1. Ba2Mn3Ge (Pmc2_1): PBE V/N 27.8 A^3/atom
2. Al3NAs2 (Imm2): PBE+D3 V/N 18.0 A^3/atom
3. Ta3WO8 (Immm), pressurized to 20 GPa: PET-OMat-S (machine-learned potential) V/N 11.3 A^3/atom
4. LiFe6SnGe3 (R3m), (0001)-plane biaxial strain: -2.4%: PBE V/N 13.3 A^3/atom
5. ordered ZrS1.5Te0.5 (Pmn2_1), (010)-plane biaxial strain: -2%: LDA V/N 22.6 A^3/atom
6. PdZn3 (P-6m2): r2SCAN+rVV10 V/N 14.3 A^3/atom
7. Cd3S2Se (Cm), -1.5% biaxial strain in the (100) plane: MACE-MPA-0 (machine-learned potential) V/N 27.2 A^3/atom
8. indium arsenide (InAs), (001)-plane biaxial strain: -2%: PBE+D3 V/N 28.6 A^3/atom [expt.: unstrained InAs (F-43m): volume 27.79 Å³/atom (diffraction)]
9. SbPbAsO6 (P312): PBE V/N 14.2 A^3/atom
10. ruthenium (Ru) (Im-3m): LDA V/N 13.6 A^3/atom [expt.: Ru (P63/mmc): volume 13.57 Å³/atom (diffraction)]
11. WMo3S6Se2 (P3m1), +3% biaxial strain in the (0001) plane: PBE+D3(BJ) V/N 18.7 A^3/atom
12. ordered Si0.5Ge0.5O2 (I4_1md): MACE-MPA-0 (machine-learned potential) V/N 8.9 A^3/atom
13. Mg2Cu (Fddd), under uniaxial strain of +2% in the [010] direction: PET-OMat-S (machine-learned potential) V/N 18.2 A^3/atom [expt.: unstrained Mg2Cu (Fddd): volume 18.22 Å³/atom (diffraction)]
14. Ni2RuGe (Fm-3m): PW91 V/N 12.6 A^3/atom
15. Cr2VTe4 (C2/m): PBEsol V/N 22.3 A^3/atom
16. HfSi5N8 (R-3m): PBEsol V/N 9.2 A^3/atom
17. copper gallium sulfide (CuGaS2) (P3m1): LDA V/N 18.1 A^3/atom [expt.: CuGaS2 (I-42d): volume 18.75 Å³/atom (diffraction)]
18. ordered Mg0.5Zn0.5S (Cm), (001)-plane biaxial strain: +1.2%: MACE-MPA-0 (machine-learned potential) V/N 22.0 A^3/atom
19. rock-salt SnTe (Fm-3m), +1.5% biaxial strain in the (001) plane: PBEsol V/N 32.0 A^3/atom [expt.: unstrained SnTe (Fm-3m): volume 31.11 Å³/atom (diffraction)]
20. Al6PAs5 (P3m1): PBEsol V/N 22.5 A^3/atom
21. InCu7O4 (P2/m): PBEsol V/N 13.8 A^3/atom
22. TaSSe (P-6m2): rev-vdW-DF2 V/N 20.8 A^3/atom
23. Pb2ZrTiO6 (I4mm), -2% biaxial strain in the (001) plane: PET-OMAD-S (machine-learned potential) V/N 13.3 A^3/atom
24. BaSrHf2O6 (P4/mmm), -2% uniaxial strain along [010]: PBE+D3(BJ)-ATM V/N 14.2 A^3/atom